Simulation summary

- ordered Cd₀.₄Zn₀.₆S₀.₈Te₀.₂ (R3m, no. 160), at the lattice parameters of Mg₂Zn₃S₄Te: HSE06 computed VBM–CBM gap 0.56 eV
- EuCuAs (P4/nmm, no. 129): PBEsol magnetic moment per atom 2.34 μ_B/atom; vs experiment: EuCuAs (hexagonal Ni2In-type, P63/mmc): saturation moment per atom 2.333 μB (single crystal, in a saturating field, 2 K, vibrating sample magnetometry)
- Ag₂VPO₆ (C2/m, no. 12), under biaxial strain of +2% in the (100) plane: r²SCAN (remark: doubtful) directional harmonic mean hole mass ⟨1/m_h*⟩⁻¹ 4.008 mₑ
- AgCr₄MnSe₈ (F-43m, no. 216), under biaxial strain of -1.6% in the (001) plane: PBEsol cell volume per atom 20.4 Å3/atom
- HfTiRh6In4 (Amm2), +2% biaxial strain in the (001) plane, other dimensions held: r²SCAN average nearest-neighbour interatomic distance 2.736 Å, smallest first-neighbour distance of rhodium 2.694 Å, distance from rhodium to the furthest atom in its first coordination sphere 3.516 Å
- Fe₆Sc₂N (P4/mmm, no. 123), at the lattice parameters of Fe₆Ga₂N: HSE06 magnetic moment per atom 1.00 μ_B/atom
- Hf₃Br₂Cl₄ (P3m1, no. 156): LDA (remark: doubtful: it includes the strain energy of another functional's geometry) heat of formation -1.86 eV/atom
- ordered MgTiIrIn₀.₅Al₀.₅ (P-4m2, no. 115), under biaxial strain of -1% in the (001) plane: PBEsol (remark: doubtful) average electron effective mass 3.01 mₑ
- Hf₄Nb₄Mo (I4/mmm, no. 139): PBEsol density of states N(E) averaged over approximately E_F ± 0.2 eV 1.452 states/eV per atom
- SrEu4Mg (P4/mmm), on the lattice of SrCa4Mg: PBEsol bulk modulus B 15 GPa
- ordered MgSn₀.₅Si₀.₅As₂ (I-4, no. 82): WC median of the energy distribution of optical transitions 3.533 eV
- Mg₂MnTeO₆ (P1, no. 1), UUD spin structure: optPBE-vdW magnetic moment per atom 0.17 μ_B/atom
- Na₄MgSi₂Se₆ (C2, no. 5), uniaxially strained by -1% along [100]: r²SCAN (remark: doubtful) directional harmonic mean hole mass ⟨1/m_h*⟩⁻¹ 1.338 mₑ
- BaBi2Sc2Se7 (R32): HSE06 computed VBM–CBM gap 2.94 eV
- rock salt CeN, under biaxial strain of +0.5% in the (111) plane: LAK cell volume per atom 16.7 Å3/atom; vs experiment: unstrained CeN (Fm-3m): volume 15.73 Å³/atom (diffraction)
- V₃WSi₂C₆ (P3m1, no. 156), at the lattice parameters of Nb₃WSi₂C₆: LDA density of states N(E) averaged over approximately E_F ± 0.4 eV 0.646 states/eV per atom